Ti$_{2}$SiGeO$_{8}$ (space group Immm) (+1.5% biaxial (001) strain at constant perpendicular cell length) was studied in PBEsol, where its electron effective mass equals 0.61 mₑ.
AlB$_{3}$As$_{4}$ (space group Pmm2) was studied in r2SCAN+D3(BJ), where its volume equals 20.2 A^3/atom.
ordered Mo$_{0.75}$W$_{0.25}$S$_{2}$ (space group Imm2) (under uniaxial strain of -0.75% in the [001] direction) was studied in PBE+D3(BJ), where its a-axis lattice constant equals 3.155 Å, its unit cell dimension b equals 24.19 Å, its lattice constant c equals 5.415 Å, its crystallographic density D$_{x}$ equals 5.851 g/cc, its mean NN distance equals 2.395 Å and its minimum first-shell coordination distance d$_{min}$ of S equals 2.393 Å.
Hf$_{4}$CN$_{3}$ (space group Pm-3m) (7.5 GPa) was studied in RPBE, where its D(E) averaged from about 0.2 eV below to about 0.2 eV above E$_{F}$ equals 0.259 states/eV per atom, its modulus of rigidity (Hill average) equals 185.3 GPa, its modulus of elasticity (Hill average) equals 456.6 GPa, its elastic stiffness c11 equals 615.5 GPa, its elastic stiffness c12 equals 117.6 GPa and its elastic stiffness c44 equals 151.9 GPa.
Within r²SCAN, RuIr$_{5}$ (space group C2/m) (under uniaxial strain of -1.2% in the [001] direction) is found to have a D(E) averaged from about 0.2 eV below to about 0.2 eV above E$_{F}$ of 0.808 states/eV per atom, a ΔE vs. the undeformed cell of 4.021 meV per atom and a uniaxial stress (+ tensile, − compressive) of -7.772 GPa.
Within r²SCAN, MnFeNi4Pt2 (space group P-4m2) is found to have a D(E) averaged from about 0.2 eV below to about 0.2 eV above E$_{F}$ of 0.439 states/eV per atom, a spin polarization ratio near the Fermi energy of -36.19 % and a maximum atom-resolved spin moment of 3.849 Bohr magnetons.
When LiGaO2 (Pna21) is measured, the volume is 10.75 Å³/atom (diffraction). LiGaO2 (space group Pna21) was studied in r²SCAN, where its volume equals 10.8 A^3/atom.
Within PBE, Co$_{2}$MoGe$_{3}$ (space group Pmc2$_{1}$) is found to have a formation energy per atom of -0.12 eV atom⁻¹.
V$_{3}$Mn$_{3}$Pb$_{2}$ (space group Pm) (constrained to the V$_{3}$Mn$_{3}$Sn$_{2}$ lattice) was studied in PBEsol, where its D(E) averaged from about 0.2 eV below to about 0.2 eV above E$_{F}$ equals 0.803 states/eV per atom, its spin polarization ratio near the Fermi energy equals 15.15 % and its maximum atom-resolved spin moment equals 1.756 Bohr magnetons.
Within r²SCAN, MoSn$_{2}$ (space group P6$_{2}$22) (+1.6% isotropic strain within the (0001) plane) is found to have a volume of 19.9 A^3/atom.
Within SevenNet-0 (machine-learned potential), Ta$_{2}$O$_{5}$ (ditantalum pentoxide) (space group Cm) (under uniaxial strain of -0.8% in the [001] direction) is found to have a ΔE vs. the undeformed cell of 0.642 meV per atom and a uniaxial stress (+ tensile, − compressive) of -1.924 GPa.
Within PBEsol, GaAl3Se6 (space group Cm) is found to have a formation energy per atom of -0.72 eV atom⁻¹.
Within MACE-MPA-0 (machine-learned potential), SnGe2SiO8 (space group C2/m) (-0.5% biaxial strain in the (001) plane) is found to have a volume of 9.9 A^3/atom.
MoReS$_{4}$ (space group P-6m2) was studied in LDA, where its D(E) averaged from about 0.2 eV below to about 0.2 eV above E$_{F}$ equals 0.558 states/eV per atom.
HfZrCN (space group R3m) (-1.5% isotropic strain within the (0001) plane) was studied in LDA, where its theoretical band-gap energy equals 0.00 eV.
Within PBE, wurtzite CdSe (space group P63mc) (+1.2% biaxial strain in the (0001) plane) is found to have a lowest q = 0 optical phonon frequency ν$_{opt}$ (minus sign if imaginary) of 37.40 cm⁻¹.
beta-Si3N4 (space group P63/m) (+1.6% biaxial strain in the (0001) plane) was studied in PET-OMAD-S (machine-learned potential), where its ΔE vs. the undeformed cell equals 8.720 meV per atom and its mean biaxial stress (tension positive) equals 8.181 GPa.
RbAlO2 (space group Fd-3m) was studied in WC, where its theoretical direct band gap equals 3.371 eV.
Within GFN1-xTB (tight binding), 4H-carborundum (space group P6$_{3}$mc) (-1.5% isotropic strain within the (0001) plane) is found to have a ΔE vs. the undeformed cell of 8.038 meV per atom and a mean biaxial stress (tension positive) of -7.758 GPa.
Within LDA, CoAgAl$_{2}$ (space group P4/mmm) (under uniaxial strain of +2% in the [001] direction) is found to have a D(E) averaged from about 0.2 eV below to about 0.2 eV above E$_{F}$ of 0.475 states/eV per atom, a mean magnitude of the group velocity on the Fermi surface of 4.549 10⁵ m/s, a spin polarization ratio near the Fermi energy of 0.91 % and a maximum atom-resolved spin moment of 0.314 Bohr magnetons.
Within LDA, SnSiO4 (space group P-6m2) is found to have a formation energy per atom of -2.22 eV atom⁻¹.
Within PBEsol, TiNiGeSi (space group Pm) (under uniaxial strain of +1% in the [100] direction) is found to have a volume of 14.0 A^3/atom.
Within HSE06@PBE, a sheet of GeBi2Te4 is found to have a theoretical band-gap energy of 1.38 eV.
Bi$_{2}$V$_{2}$O$_{7}$ (space group Fd-3m) was studied in PBE+U, where its total magnetic moment per atom equals 0.18 μB per atom.